Simulation summary

| formula | symmetry | system | theory | remark | result | observed |
|---|---|---|---|---|---|---|
| Hf2S2SeTe | P3m1, No. 156 | Lu_{Hf} defect (6-fold site), 1 out of 8 | r2SCAN+D3(BJ) | - | substitutional energy -0.29 eV | - |
| Cu12Sn2SiGe | Fmm2, No. 42 | - | RPBE | doubtful: it includes the strain energy of another functional's geometry | ΔH_mix relative to Cu6SnGe (Pmm2) and Cu6SnSi (Pmm2) 0.399 meV per atom | - |
| W3VS8 | Pmm2, No. 25 | - | rev-vdW-DF2 | - | electronic DOS in a window of about ±0.4 eV centered on the Fermi energy 0.234 states/eV per atom | - |
| ZnCd2WN4 | Pc, No. 7 | - | GLLB-SC | - | conduction-band effective mass 0.69 m₀ | - |
| Li2AuAlAs2 | R3m | neutral Au-on-Al antisite, 24-atom cell | DFT-PBEsol | - | electronic DOS in a window of about ±0.4 eV centered on the Fermi energy 0.180 states/eV per atom | - |
| Pd2Se3S | P21, No. 4 | Bi_{Se} defect (site 3 of 3), x_Bi = 16.7% | DFT (r2SCAN) | - | electronic DOS in a window of about ±0.4 eV centered on the Fermi energy 0.421 states/eV per atom | - |
| Zr2CN | Pmmm, No. 47 | biaxial ε∥ = +3% in (100) ∥ {110}_cubic | DFT (r2SCAN) | - | electronic DOS in a window of about ±0.4 eV centered on the Fermi energy 0.241 states/eV per atom | - |
| PdNiZn2 | Pmmm, No. 47 | (110) slab, 4.3 Å thick layer | DFT (r2SCAN) | doubtful: it includes the strain energy of another functional's geometry | surface energy per unit area 1.47 J/m² | - |
| Pb5S4Te | R-3m, No. 166 | (11-20) slab, 8.6 Å thick layer | optB86b-vdW | - | electron affinity 3.60 eV | - |
| K4ZnP2 | R-3m | - | DFT-PBE | - | length of lattice vector a 5.657 Å; c 26.27 Å | a = 5.664 Å (single crystal, single-crystal X-ray diffraction) |
| α-TiO | C2/m, No. 12 | (010) slab, 8.3 Å thick layer | DFT-PBE | - | E_vac − EF 2.80 eV | TiO (phase not stated): work function = 4.7 eV (photoemission spectroscopy) |
| MnP-type PtGe | Pnma | (010) surface, 5.5 Å film | MACE-MPA-0 (machine-learned potential) | - | surface energy per unit area 1.03 J/m² | - |
| MoTe4Br | - | neutral Va_{Mo} defect in a sheet, 36-atom simulation cell | DFT (LDA) | - | computed max. energy gap near EF 0.809 eV; computed energy of the lowest unoccupied state relative to the highest occupied state 0.809 eV | - |
| Sc4InN5 | I4/m | (100) surface, 10.8 Å film | DFT-PBE | - | mean nearest-neighbour (NN) spacing 2.159 Å; vertical distance between the film's topmost and bottommost nuclei 9.947 Å; shortest nearest-neighbor distance 2.015 Å | - |
| NbN | - | slab cut parallel to the (11-20) plane, with a thickness of about 9 Å | DFT-PBE | - | E_vac − EF 4.07 eV | - |
| BaCd2CTe | P3m1 | (11-20) surface, 4.4 Å film | DFT (r2SCAN) | - | E_vac − E_VBM 3.42 eV | - |
| rutile SnO2 | P42/mnm | - | MACE-MPA-0 (machine-learned potential) | - | cell volume per atom 12.5 Å³/atom | volume = 11.91 Å³/atom (diffraction) |
| Fe2P-type Pt2Ge | - | (10-10) slab, 17.6 Å thick layer | DFT-PBEsol | - | mean nearest-neighbour (NN) spacing 2.481 Å; vertical distance between the film's topmost and bottommost nuclei 15.84 Å; shortest nearest-neighbor distance 2.366 Å | - |
| In2Ga2AlP5 | Cm, No. 8 | neutral Va_{P} defect (next to 2 Ga and 2 In), 30-site supercell, all Δμ = 0 relative to the elemental phases | DFT-PBEsol | - | formation energy E_f 2.74 eV | - |
| B20 MnSi | P213 | (001) surface, 6.7 Å film | DFT-PBEsol | - | mean nearest-neighbour (NN) spacing 2.324 Å; vertical distance between the film's topmost and bottommost nuclei 5.255 Å; shortest nearest-neighbor distance 2.305 Å | - |
| wurtzite BN | - | (11-20) slab, 8.9 Å thick layer | WC | doubtful: it includes the strain energy of another functional's geometry | surface energy per unit area 2.80 J/m² | - |
| B2 FeRh | Pm-3m | (110) surface, 8.5 Å film | PET-OMat-S (machine-learned potential) | - | surface energy per unit area 1.92 J/m² | - |
| CoPd3Ni2 | C2/m, No. 12 | - | DFT (LDA) | - | electronic DOS in a window of about ±0.2 eV centered on the Fermi energy 1.273 states/eV per atom; near-EF spin polarization -73.39 %; largest single-site spin moment (m_max) 1.972 Bohr magnetons | - |
| InAl2P2As | P3m1, No. 156 | (11-20) slab, 4.0 Å thick layer | RPBE | doubtful: it includes the strain energy of another functional's geometry | surface energy per unit area 0.45 J/m² | - |
| B2 YZn | Pm-3m, No. 221 | - | DFT-PBE | - | cell volume per atom 22.8 Å³/atom | volume = 22.56 Å³/atom (diffraction) |
| Cu3Sn2Bi | P-3m1, No. 164 | As_{Sn} defect (site 1 of 2), x_As = 25% | DFT-PBE | - | electronic DOS in a window of about ±0.4 eV centered on the Fermi energy 0.397 states/eV per atom | - |
| In2GaP3 | P3m1, No. 156 | (11-20) slab, 6.1 Å thick layer | DFT-PBEsol | - | surface energy per unit area 0.74 J/m² | - |
| WMoS2Se2 | P-6m2, No. 187 | Fe_{Mo} defect, x_Fe = 25% | rev-vdW-DF2 | - | net μ_spin per cell 2.002 Bohr magnetons; largest single-site spin moment (m_max) 1.801 Bohr magnetons | - |
| PtNiGeSi | Pmn21, No. 31 | - | PET-OMat-S (machine-learned potential) | - | cell volume per atom 14.6 Å³/atom | - |
| SnGe2 | P3m1 | neutral Sn vacancy (site 2 of 2), 24-atom cell | DFT (r2SCAN) | - | electronic DOS in a window of about ±0.4 eV centered on the Fermi energy 0.219 states/eV per atom | - |
| ScGaN2 | R-3m | (11-20) surface, 7.7 Å film | DFT-PBE | doubtful: it includes the strain energy of another functional's geometry | surface energy per unit area 2.12 J/m² | - |
| Al7InN8 | P3m1, No. 156 | - | r2SCAN+D3(BJ) | doubtful: it includes the strain energy of another functional's geometry | ΔH_mix relative to InN (P63mc) and AlN (P63mc) 38.87 meV per atom | - |